First-principles data

Q: What does r2SCAN+rVV10 give for the reaction HfCl4 → HfCl3* + Cl* at a full inhibitor layer of ethanol (bound by EtOH → C2H5O* + ½ H2; 4.7 per nm²), less one molecule per cell, on clean copper (111) surface (1.48 nm² cell) (remark: the inhibitors move aside, over an unknown barrier)?
A: The reacting Hf-Cl distance at the transition state is 3.41 Å, the reacting Hf-Cu distance at the transition state is 3.30 Å and the reacting Cl-Cu distance at the transition state is 2.32 Å.

Task: estimate the r2SCAN+rVV10 result for the etch step (*O)2SiF2 + H2O(g) → (*O)SiF2(OH) + *OH (H2O breaking the Si-O back bond) on α-quartz SiO2(0001) with 9.7 F per nm² (1.44 nm² cell) (remark: this method missed its lab check on barriers; a higher saddle may lie on the way).
Answer: ΔE‡ relative to the adsorbed reactants 1.12 eV, E(TS) − E(separated reactants) 0.76 eV and backward barrier 0.98 eV

Task: estimate the PBEsol ΔSCF on r2SCAN geometries result for an O atom (bonded to 4 Hf at 2.07 to 2.36 Å; 5.0 Å into the monoclinic HfO2(001) from the electrode's outer plane) in a stack of monoclinic HfO2(001) film with TaC(001) top and bottom electrodes (remark: atoms' shifts narrowly missed their lab check; one small model of the interface; the shift's zero is unsure by a few tenths of an eV).
Answer: O 1s core-level shift with respect to the mean binding energy 3–5.5 Å from the metal in m-HfO2(001) 0.33 eV, initial-state component of the O 1s binding-energy shift, referenced to the average peak position in m-HfO2(001) between 3 and 5.5 Å from the metal 0.33 eV and O 1s final-state shift in BE vs. the average 3–5.5 Å from the metal in m-HfO2(001) 0.00 eV

Task: estimate the r²SCAN result for Al solute at the (20-21)[1-210] symmetrical tilt grain boundary in hcp Ru (one solute atom per 0.72 nm²) (remark: not checked against measurements; the host has moments that may be an artifact).
Answer: free surface segregation energy E_seg (bulk Ru substitutional reference, as-cleaved solute site, exothermic negative) -1.16 eV

Q: What does r2SCAN+rVV10 give for the reaction Al* + 3 F* + HCOOH(g) → AlF2(HCOO)(g) + HF(g) at the added Al atom (originally bonded to 5 F) on α-AlF3(01-12) plus one AlF3 unit (1.92 nm² cell) (remark: this method missed its lab check on which materials etch)?
A: The energy change of the overall reaction per etched atom is 3.16 eV.

Task: estimate the r2SCAN ΔSCF on r2SCAN+rVV10 geometries result for a C atom (in C2H6N; bonded to 3 H and N; 1.7 Å above the adsorbate-free surface's top heavy atom) of reacted Sn(NMe2)4 (split into C6H18N3Sn (on Si) and C2H6N (on Si)) on unpassivated silicon (100) in the p(2×2) tilted-dimer structure (coverage 0.85 per nm²) (remark: its lab check passed, but had no case like this; other products may be lower).
Answer: binding energy Eb of the carbon 1s level with respect to the vacuum level of the surface without adsorbates (calibrated to one measured line) 290.58 eV

Q: What does r²SCAN give for a free-standing 2.96 nm thick (110) film of IrAl in Pm-3m (14 atomic layers, 300 K, current along [001], by projection on atomic spheres)?
A: The ballistic conductance projected onto layer 1 from the top (Al + Ir), normalized to the total is 14.6 %, the ballistic conductance projected onto layer 2 from the top (Al + Ir), normalized to the total is 9.5 %, the ballistic conductance projected onto layer 3 from the top (Al + Ir), normalized to the total is 6.3 %, the ballistic conductance projected onto layer 4 from the top (Al + Ir), normalized to the total is 4.6 %, the ballistic conductance projected onto layer 5 from the top (Al + Ir), normalized to the total is 4.6 % and the ballistic conductance projected onto layer 6 from the top (Al + Ir), normalized to the total is 5.0 %.

Task: estimate the ωB97X-D3(BJ) result for gaseous SiF3(NHtBu)⁺ (doublet, cation of: (tert-butylamino)trifluorosilane).
Answer: r(Si-F) (center to ligand) 1.555 Å, distance between the silicon and nitrogen atoms 1.797 Å, smallest ∠(F–Si–F) 112 degrees, largest F–Si–F bond angle 113 degrees, θ_min(F–Si–N) 104 degrees and maximum F–Si–N valence angle 107 degrees

Task: estimate the ωB97M-V without VV10//ωB97X-D3(BJ) result for gaseous WO(OH) (name: hydroxooxotungsten).
Answer: magnitude of the dipole moment 3.08 D

Task: estimate the r2SCAN+rVV10 result for a top Hf atom (originally bonded to 5 F and 1 O) carrying 4 HCOO (the surface has 4 F fewer) on amorphous HfO2 with 6.7 F per nm² (1.19 nm² cell) (remark: a state may be metastable; one patch of a glass that a learned potential made; the surface is metastable, as it has a lower form).
Answer: Bader partial charge on the hafnium atom 2.76 e, sum of the Bader charges of the ligands -2.90 e, outward displacement of the Hf atom 0.45 Å, length of the shortest bond between Hf and a surface atom 1.92 Å and remaining back-bond count of the Hf atom to the surface 2

Task: estimate the RPBE ΔSCF on r2SCAN+rVV10 geometries result for a C atom (bonded to H and 2 C; C-C 1.38 to 1.39 Å; one of 2 alike) of gaseous benzaldehyde (isolated molecule).
Answer: carbon 1s ionisation energy referred to the vacuum level and calibrated against one measured line 290.62 eV and C 1s CLS relative to C coordinated to 4 H in an isolated CH4 molecule -0.22 eV

Measurements on Mo (Im-3m) find a = 3.147 Å (body-centred cubic).
Q: What does GGA-PBEsol give for molybdenum (Mo) in Im-3m?
A: The a is 3.1298 Å.

Q: What does RPBE//r2SCAN+rVV10 give for the reaction SiMe3(NMe2) → SiMe3* + NMe2* (dissociative adsorption) on clean β-Ga2O3(010) (1.37 nm² cell) (remark: not checked against measurements)?
A: The adsorption energy before reaction, E(adsorbed) − E(separated) is -0.33 eV and the reaction energy ΔE, separated reactants → product is -1.25 eV.

Q: What does LAK on r2SCAN geometries give for the Ia-3 phase of In2O3 with germanium incorporated at 3.12% of its indium sites (9.5×10²⁰ dopants per cm³) (periodic array of neutral dopants, site beside 6 O, at the undoped r2SCAN lattice, site symmetry -3, no spin-orbit coupling) (remark: not checked against measurements; another form is close in energy, and other methods may prefer it)?
A: The Fermi energy above the conduction band edge for jellium doping of the pure host to the same electron density is 1.174 eV.

Task: estimate the transition-state theory on r2SCAN+rVV10 (no better than guessing on published processes) result for the initial uptake of HfCl4 after the inhibitor benzaldehyde (100 Pa; a layer with a one-molecule gap in each cell wherever it stays) on clean Ru(0001) vs. amorphous HfO2 with 6.7 OH/nm² (precursor at 10 Pa) (remark: this method missed its lab check on sticking probabilities; first steps on ideal surfaces, not a film's selectivity; one patch of a glass that a learned potential made; the limits are for a further step that takes 1 s or no time; this approach missed its lab check on selectivity; uptake on HfO2 may be too high; uptake on Ru(0001) may be too high).
Answer: lower bound on the base-10 logarithm of the uptake rate on Ru(0001) relative to HfO2 at 350 °C -3.2 and upper limit of the common logarithm of the uptake rate on Ru(0001) divided by that on HfO2, 350 °C -0.1

Q: What does LDA on r2SCAN geometries give for glide on (11-22) with slip vector 1/3[-1-123] in silicon carbide (SiC) in P63mc (between atomic planes 0.99 Å apart) (remark: not checked against measurements)?
A: The unstable stacking fault energy γ_usf with in-plane relaxation also allowed is 5029 mJ/m².

Task: estimate the transition-state theory with Eckart tunneling on PBE0-D3(BJ)//ωB97X-D3(BJ) result for the gas-phase protolysis GeCl4 + HCOOH → GeCl3OCHO + HCl (remark: the same calculation in ωB97M-V missed its lab check on rates).
Answer: log10 k at 100 °C (high-pressure limit, k in cm³ molecule⁻¹ s⁻¹) -24.0, log10 k at 200 °C (high-pressure limit, k in cm³ molecule⁻¹ s⁻¹) -21.9, log10 k at 300 °C (high-pressure limit, k in cm³ molecule⁻¹ s⁻¹) -20.6 and log10 k at 400 °C (high-pressure limit, k in cm³ molecule⁻¹ s⁻¹) -19.6

Task: estimate the GGA-PBEsol result for Mg-Ti codoped zincblende AlN with 16.7% and 16.7% of the cations replaced, respectively (stress-free, one quasi-random Al32Mg8Ti8N48 cell) (remark: not checked against measurements).
Answer: E − Ewz 44.1 meV per formula unit

Q: What does transition-state theory on rev-vdW-DF2//r2SCAN+rVV10 give for the reaction N-H* + Hf(MeCp)2Me(OMe) → N-Hf(MeCp)2Me* + MeOH (Hf(MeCp)2Me(OMe) = methoxo(methyl)bis(methylcyclopentadienyl)hafnium) at a full inhibitor layer of acetic acid (bound by AcOH + NH2* → C2H3O2* + NH3; 4.3 per nm²), less one molecule per cell, on amorphous Si3N4, surface groups: 4.3 NH2/nm² + 4.3 NH/nm² (1.16 nm² cell, gas at 10 Pa) (remark: not checked against measurements; a spectator ligand has slipped on or left its metal; its edge-sharing tetrahedra may be unusually reactive; one patch of a glass that a learned potential made; the slab has a lower form; with estimated vibrations)?
A: The log10(r_net / s⁻¹) per site at 150 °C, competing reactions neglected is -24.1, the log10(r_net / s⁻¹) per site at 250 °C, competing reactions neglected is -20.5 and the log10(r_net / s⁻¹) per site at 350 °C, competing reactions neglected is -18.0.

Task: estimate the PBE0-D3(BJ) result for gaseous CoCl2(CO) (remark: a ground state's spin is unsure).
Answer: magnitude of the dipole moment 3.15 D, ε_HOMO -8.20 eV, theoretical ΔE_HOMO-LUMO 4.29 eV, zero-point energy (ZPE) 24.5 kJ mol⁻¹, S°_298 371 J/(mol K) and harmonic ν̃ of the most intense IR band 2276 cm^-1

Task: estimate the GGA-PBEsol result for the (323) twin boundary in C11b WSi2 (remark: not checked against measurements).
Answer: grain-boundary energy, γGB 1.615 J/m²

Q: What does scalar-relativistic Hartree-Fock give for an isolated system of one neutral gallium atom and one neutral lutetium atom (lowest electronic state found, head-on collision, by centre-of-mass energy) (remark: not checked against measurements)?
A: The classical turning point at 1000 eV is 0.655 Å and the classical turning point at 3000 eV is 0.4789 Å.

Task: estimate the GGA-PBEsol result for layered hexagonal phase of Al0.67Sc0.33N with an yttrium cation fraction of 8.33%, constrained to stay flat (clamped to the wurtzite phase's (0001) plane at 0% biaxial strain, one quasi-random Al28Sc16Y4N48 cell) (remark: not checked against measurements).
Answer: lattice constant a 3.333 Å and c lattice parameter 4.538 Å

Task: estimate the DD-PBE0 on HSE06 geometries result for the V_Ga defect in zinc-blende gallium(III) arsenide in F-43m (charge 0, spin 3/2, about C3v symmetry, nucleus: As with 4 Ga at 2.45 to 2.47 Å, 6.9 Å from the atom with the most spin, mean of 6 alike).
Answer: arsenic-75 quadrupolar coupling constant CQ 13.1 MHz and spin-up minus spin-down electron count in the atom's Voronoi cell 0.045 electrons

Q: What does RPBE on r2SCAN geometries give for interstitial Ir in amorphous Ru50Zr50 (relaxed from the largest voids, mean over sites) (remark: not checked against measurements; a learned potential made the glass)?
A: The solution energy referenced to bulk Ir is -0.86 eV and the formation energy of the saddle-point configuration of the lowest-barrier hop, with μ_Ir = E(bulk Ir) is 0.19 eV.

Q: What does ωB97M-V//ωB97X-D3(BJ) give for the gas-phase ion-pair formation e⁻ + HfF4(py) → HfF4⁻ + pyridine⁺ + e⁻ (py: pyridine) (remark: not checked against measurements)?
A: The 0 K thermochemical threshold energy is 9.87 eV.

Q: What does r²SCAN give for P63mc ZnO containing 2.6×10²¹ cm⁻³ of Lu_Zn substitutional defects (6.25% of Zn sites) (periodic array of neutral dopants, at the undoped r2SCAN lattice, no spin-orbit coupling) (remark: the same calculation in HSE06 missed its lab check)?
A: The conductivity effective mass along c (pristine host, rigid-band model, same electron density) is 0.570 m_e and the optical effective mass normal to c of the undoped host at the same electron density in the rigid-band approximation is 0.592 m_e.

Task: estimate the GGA-PBEsol result for the Mo_Ag defect in fcc elemental silver (remark: this method missed its lab check).
Answer: relaxation volume 0.2 Å3, dE_f/dε for biaxial strain in the (111) plane, tension positive -2 meV/% and formation energy change per unit tensile strain under [100] uniaxial stress 0 meV/%

Task: estimate the r2SCAN with HSE06 band edges result for the W_Zr defect in HZO (HfZrO4) in P-1 (an ordered alloy, with the pure elements as reservoirs) (remark: not checked against measurements).
Answer: formation energy with the Fermi level at midgap 4.95 eV and most stable charge state with the Fermi level at midgap 2 e

Q: What does r2SCAN-D4/SMD//B3LYP-D4 give for the reaction of F⁻ with the Ge(GeH3)2(OH)–H cluster model of Ge that breaks the Ge–H bond in water (3 further explicit waters, etchant at 1 mol/L, a second alternative to the lowest path found, direct path with no adduct) (remark: this method missed its lab check; ωB97M-V's barriers for Ge and SiGe are far above those from measured etch rates)?
A: The Gibbs energy of activation at 25 °C taken as the largest increase from the reactants or any preceding minimum is 127.5 kJ mol⁻¹.

Q: What does B2GP-PLYP-D3(BJ)//ωB97X-D3(BJ) give for the electron-induced dipolar dissociation of gaseous CFBr2I into I⁻ and CFBr2⁺ (remark: not checked against measurements)?
A: The 0 K thermochemical threshold energy is 6.90 eV.

Task: estimate the transition-state theory on optB88-vdW//r2SCAN+rVV10 (no better than guessing on published processes) result for the initial uptake of HfCl4 after the inhibitor 1,3-dimethylimidazol-2-ylidene (100 Pa; a layer with a one-molecule gap in each cell wherever it stays) on W(110) (bare) against a-Si3N4 terminated by NH2 at 4.3 per nm² and NH at 4.3 per nm² (precursor at 10 Pa) (remark: r2SCAN+rVV10 missed its lab check on sticking probabilities; first steps on ideal surfaces, not a film's selectivity; one patch of a glass that a learned potential made; the slab has a lower form; this approach missed its lab check on selectivity; uptake on Si3N4 may be too high; uptake on W(110) may be too high).
Answer: lg of the substrate-to-substrate uptake rate ratio, W(110) divided by Si3N4, T = 150 °C 0.0, lg of the substrate-to-substrate uptake rate ratio, W(110) divided by Si3N4, T = 250 °C 0.0 and lg of the substrate-to-substrate uptake rate ratio, W(110) divided by Si3N4, T = 350 °C -0.5